compound, space group, method, average volume per atom [Å³/atom], experiment
CuSn, No. 123, PBE, 19, CuSn (P63/mmc): volume 19.33 Å³/atom (diffraction)